{"compound": "rhombohedral Ni₃SeO₆", "space_group": "No. 146", "method": "PET-OMat-S (machine-learned potential)", "Hill-averaged shear modulus G_H [GPa]": 81.84, "Young's modulus E in the Hill approximation [GPa]": 209.8, "elastic constant C11 [GPa]": 293.8, "elastic constant C12 [GPa]": 120.2, "elastic constant C13 [GPa]": 91.88, "elastic constant C33 [GPa]": 253.4}
{"compound": "Si3As4", "space_group": "P-43m", "system": "on the lattice of Ge3As4", "method": "PET-OMat-S (machine-learned potential)", "Hill-averaged shear modulus G_H [GPa]": 39.85, "Young's modulus E in the Hill approximation [GPa]": 88.59, "elastic constant C11 [GPa]": 78.55, "elastic constant C12 [GPa]": 17.74, "elastic constant C44 [GPa]": 47.75, "Voigt-Reuss-Hill Poisson ratio ν_VRH": 0.112}
{"compound": "trigonal sulphur", "space_group": "No. 152", "method": "DFT-PBE", "Hill-averaged shear modulus G_H [GPa]": 3.70, "Young's modulus E in the Hill approximation [GPa]": 9.26, "elastic constant C11 [GPa]": 1.70, "elastic constant C12 [GPa]": 0.60, "elastic constant C13 [GPa]": 1.04, "experiment": "S (Fddd): Young's modulus = 19.4 GPa; S (amorphous, glassy): shear modulus = 2.1 GPa (273 K)"}
{"compound": "tetragonal KMnAs", "space_group": "No. 129", "method": "DFT-PBEsol", "Hill-averaged shear modulus G_H [GPa]": 18.75, "Young's modulus E in the Hill approximation [GPa]": 44.27, "maximum local spin moment [μ_B]": 3.506, "Voigt-Reuss-Hill Poisson ratio ν_VRH": 0.180, "polycrystalline longitudinal elastic wave velocity v_l [km s⁻¹]": 3.460, "experiment": "ordered moment = 4.03 μB (powder, for Mn, 14 K, neutron diffraction)"}
{"compound": "monoclinic WMo₇N₈", "space_group": "No. 8", "method": "SevenNet-0 (machine-learned potential)", "Hill-averaged shear modulus G_H [GPa]": 138.2, "Young's modulus E in the Hill approximation [GPa]": 366.3, "Voigt-Reuss-Hill Poisson ratio ν_VRH": 0.325, "polycrystalline longitudinal elastic wave velocity v_l [km s⁻¹]": 7.390, "transverse sound velocity v_t of the polycrystalline aggregate [km s⁻¹]": 3.763, "Debye temperature from elastic constants [K]": 577.2}
{"compound": "V2WTa", "space_group": "Fm-3m", "method": "PET-OMat-S (machine-learned potential)", "Hill-averaged shear modulus G_H [GPa]": 29.02, "Young's modulus E in the Hill approximation [GPa]": 83.06, "elastic constant C11 [GPa]": 259.6, "elastic constant C12 [GPa]": 171.0, "elastic constant C44 [GPa]": 21.73, "Voigt-Reuss-Hill Poisson ratio ν_VRH": 0.431}
{"compound": "hexagonal B₂NP", "space_group": "No. 187", "method": "DFT (LDA)", "Hill-averaged shear modulus G_H [GPa]": 48.33, "Young's modulus E in the Hill approximation [GPa]": 124.6, "elastic constant C11 [GPa]": 479.4, "elastic constant C12 [GPa]": 248.3, "elastic constant C13 [GPa]": 2.06, "elastic constant C33 [GPa]": 33.05}
{"compound": "HgCdS2", "space_group": "P3m1", "method": "DFT-PBEsol", "Hill-averaged shear modulus G_H [GPa]": 16.47, "Young's modulus E in the Hill approximation [GPa]": 45.31, "elastic constant C11 [GPa]": 84.71, "elastic constant C12 [GPa]": 52.94, "elastic constant C13 [GPa]": 44.39}
{"compound": "rhombohedral Sn₂Si₃Ge₅", "space_group": "No. 160", "method": "PET-OMAD-S (machine-learned potential)", "Hill-averaged shear modulus G_H [GPa]": 31.04, "Young's modulus E in the Hill approximation [GPa]": 79.80, "elastic constant C11 [GPa]": 107.8, "elastic constant C12 [GPa]": 40.58, "elastic constant C13 [GPa]": 35.21, "elastic constant C33 [GPa]": 120.3}
{"compound": "BaSrTi2O6", "space_group": "Fm-3m", "method": "DFT-PBEsol", "Hill-averaged shear modulus G_H [GPa]": 117.0, "Young's modulus E in the Hill approximation [GPa]": 289.1, "elastic constant C11 [GPa]": 332.6, "elastic constant C12 [GPa]": 107.2, "elastic constant C44 [GPa]": 119.9}
{"compound": "rhombohedral CdZnSe₂", "space_group": "No. 160", "method": "DFT-PBEsol", "Hill-averaged shear modulus G_H [GPa]": 20.35, "Young's modulus E in the Hill approximation [GPa]": 54.52, "ΔE (vs. P4̄m2 phase) [meV per atom]": 11.53}
{"compound": "In4Ga2PSb5", "space_group": "P3m1", "method": "PET-OMAD-S (machine-learned potential)", "Hill-averaged shear modulus G_H [GPa]": 21.57, "Young's modulus E in the Hill approximation [GPa]": 55.85, "elastic constant C11 [GPa]": 73.16, "elastic constant C12 [GPa]": 32.80, "elastic constant C13 [GPa]": 25.27, "elastic constant C33 [GPa]": 95.68}
{"compound": "La8N4S3Se3", "space_group": "Pm", "method": "MACE-MPA-0 (machine-learned potential)", "Hill-averaged shear modulus G_H [GPa]": 29.15, "Young's modulus E in the Hill approximation [GPa]": 74.72}
{"compound": "monoclinic BaSrIn₂O₅", "space_group": "No. 9", "method": "DFT-PBE", "Hill-averaged shear modulus G_H [GPa]": 39.98, "Young's modulus E in the Hill approximation [GPa]": 104.9}
{"compound": "Si9C", "space_group": "Cm", "method": "PET-OMAD-S (machine-learned potential)", "Hill-averaged shear modulus G_H [GPa]": 59.49, "Young's modulus E in the Hill approximation [GPa]": 149.2, "Voigt-Reuss-Hill Poisson ratio ν_VRH": 0.254, "Vickers hardness H_V from an empirical formula [GPa]": 8.983, "polycrystalline longitudinal elastic wave velocity v_l [km s⁻¹]": 8.509, "transverse sound velocity v_t of the polycrystalline aggregate [km s⁻¹]": 4.885}
{"compound": "orthorhombic Fe₂Au₃Ni₃", "space_group": "No. 47", "method": "PET-OMat-S (machine-learned potential)", "Hill-averaged shear modulus G_H [GPa]": 43.90, "Young's modulus E in the Hill approximation [GPa]": 120.8}
{"compound": "tetragonal CoPtNi₂Al₄", "space_group": "No. 139", "method": "SevenNet-l3i5 (machine-learned potential)", "Hill-averaged shear modulus G_H [GPa]": 35.30, "Young's modulus E in the Hill approximation [GPa]": 98.67, "elastic constant C11 [GPa]": 172.2, "elastic constant C12 [GPa]": 155.8, "elastic constant C13 [GPa]": 152.0, "elastic constant C33 [GPa]": 179.3}
{"compound": "cubic Sr₂TiFeO₆", "space_group": "No. 225", "method": "DFT-PBEsol", "remark": "doubtful", "Hill-averaged shear modulus G_H [GPa]": 117.8, "Young's modulus E in the Hill approximation [GPa]": 293.5, "elastic constant C11 [GPa]": 348.2, "elastic constant C12 [GPa]": 114.6, "elastic constant C44 [GPa]": 118.5, "Voigt-Reuss-Hill Poisson ratio ν_VRH": 0.246}
{"compound": "CuCoNi", "space_group": "I4mm", "method": "SevenNet-l3i5 (machine-learned potential)", "Hill-averaged shear modulus G_H [GPa]": 78.91, "Young's modulus E in the Hill approximation [GPa]": 208.5, "elastic constant C11 [GPa]": 342.1, "elastic constant C12 [GPa]": 94.82, "elastic constant C13 [GPa]": 160.8, "elastic constant C33 [GPa]": 235.9}
{"compound": "rhombohedral HgZnSeTe", "space_group": "No. 160", "method": "DFT-PBE", "remark": "doubtful", "Hill-averaged shear modulus G_H [GPa]": 13.84, "Young's modulus E in the Hill approximation [GPa]": 37.30, "elastic constant C11 [GPa]": 57.74, "elastic constant C12 [GPa]": 31.82, "elastic constant C13 [GPa]": 28.39, "elastic constant C33 [GPa]": 76.71}
{"compound": "orthorhombic Ga₇AlSb₈", "space_group": "No. 25", "method": "DFT (LDA)", "Hill-averaged shear modulus G_H [GPa]": 34.21, "Young's modulus E in the Hill approximation [GPa]": 85.36}
{"compound": "trigonal ScInN₂", "space_group": "No. 156", "method": "DFT-PBEsol", "Hill-averaged shear modulus G_H [GPa]": 46.84, "Young's modulus E in the Hill approximation [GPa]": 126.3, "elastic constant C11 [GPa]": 224.5, "elastic constant C12 [GPa]": 124.1, "elastic constant C13 [GPa]": 106.7}
{"compound": "tetragonal IrCuAl₂", "space_group": "No. 123", "method": "SevenNet-0 (machine-learned potential)", "Hill-averaged shear modulus G_H [GPa]": 20.59, "Young's modulus E in the Hill approximation [GPa]": 59.55, "elastic constant C11 [GPa]": 242.1, "elastic constant C12 [GPa]": 147.2, "elastic constant C13 [GPa]": 169.5, "elastic constant C33 [GPa]": 204.1}
{"compound": "trigonal HgZnSe₂", "space_group": "No. 156", "method": "DFT (LDA)", "remark": "doubtful", "Hill-averaged shear modulus G_H [GPa]": 19.59, "Young's modulus E in the Hill approximation [GPa]": 53.14, "elastic constant C11 [GPa]": 83.71, "elastic constant C12 [GPa]": 50.25, "elastic constant C13 [GPa]": 43.61, "elastic constant C33 [GPa]": 115.5}
{"compound": "Ga5AlN5P", "space_group": "P3m1", "method": "PET-OMAD-S (machine-learned potential)", "Hill-averaged shear modulus G_H [GPa]": 80.27, "Young's modulus E in the Hill approximation [GPa]": 205.4, "elastic constant C11 [GPa]": 259.3, "elastic constant C12 [GPa]": 112.1, "elastic constant C13 [GPa]": 85.12, "elastic constant C33 [GPa]": 313.6}
{"compound": "rhombohedral AuAg₂PdIn", "space_group": "No. 160", "method": "SevenNet-l3i5 (machine-learned potential)", "Hill-averaged shear modulus G_H [GPa]": 17.62, "Young's modulus E in the Hill approximation [GPa]": 49.76, "elastic constant C11 [GPa]": 100.5, "elastic constant C12 [GPa]": 77.50, "elastic constant C13 [GPa]": 89.74, "elastic constant C33 [GPa]": 183.6}
{"compound": "orthorhombic PbSiGe₂", "space_group": "No. 25", "method": "DFT (LDA)", "Hill-averaged shear modulus G_H [GPa]": 40.36, "Young's modulus E in the Hill approximation [GPa]": 99.52, "Voigt-Reuss-Hill Poisson ratio ν_VRH": 0.233, "polycrystalline longitudinal elastic wave velocity v_l [km s⁻¹]": 4.251, "transverse sound velocity v_t of the polycrystalline aggregate [km s⁻¹]": 2.508, "Debye temperature from elastic constants [K]": 284.4}
{"compound": "rhombohedral Ta₄VC₅", "space_group": "No. 166", "method": "PET-OMAD-S (machine-learned potential)", "Hill-averaged shear modulus G_H [GPa]": 167.9, "Young's modulus E in the Hill approximation [GPa]": 424.6, "elastic constant C11 [GPa]": 513.2, "elastic constant C12 [GPa]": 173.1, "elastic constant C13 [GPa]": 219.3, "elastic constant C33 [GPa]": 457.5}
{"compound": "rhombohedral Zn₂SeTe", "space_group": "No. 166", "method": "MACE-MPA-0 (machine-learned potential)", "Hill-averaged shear modulus G_H [GPa]": 27.90, "Young's modulus E in the Hill approximation [GPa]": 72.24, "elastic constant C11 [GPa]": 93.02, "elastic constant C12 [GPa]": 40.08, "elastic constant C13 [GPa]": 40.38, "elastic constant C33 [GPa]": 99.99}
{"compound": "cubic In₄Sb₃P", "space_group": "No. 215", "method": "DFT-r2SCAN", "Hill-averaged shear modulus G_H [GPa]": 23.61, "Young's modulus E in the Hill approximation [GPa]": 60.79, "elastic constant C11 [GPa]": 69.26, "elastic constant C12 [GPa]": 36.83, "elastic constant C44 [GPa]": 30.37, "Voigt-Reuss-Hill Poisson ratio ν_VRH": 0.287}
{"compound": "zinc-blende AlP", "space_group": "F-43m", "method": "PET-OMat-S (machine-learned potential)", "Hill-averaged shear modulus G_H [GPa]": 47.73, "Young's modulus E in the Hill approximation [GPa]": 119.9, "elastic constant C11 [GPa]": 125.8, "elastic constant C12 [GPa]": 60.12, "elastic constant C44 [GPa]": 61.32, "Voigt-Reuss-Hill Poisson ratio ν_VRH": 0.256}
{"compound": "rutile germania", "system": "pressure: 8 GPa", "method": "MACE-MPA-0+D3(BJ) (machine-learned potential)", "Hill-averaged shear modulus G_H [GPa]": 136.7, "Young's modulus E in the Hill approximation [GPa]": 347.4, "elastic constant C11 [GPa]": 329.1, "elastic constant C12 [GPa]": 221.5, "elastic constant C13 [GPa]": 169.4, "elastic constant C33 [GPa]": 511.1, "experiment": "GeO2 (P42/mnm) at ambient pressure: C11 = 337.2 GPa (single crystal, ultrasonics), C33 = 599.4 GPa (single crystal, ultrasonics); GeO2 (rutile structure, P42/mnm) at ambient pressure: C12 = 188.2 GPa (298 K), C13 = 187.4 GPa (298 K); GeO2 (tetragonal, P42/mnm) at ambient pressure: shear modulus = 150 GPa (isotropic average), Young's modulus = 378 GPa (isotropic average)"}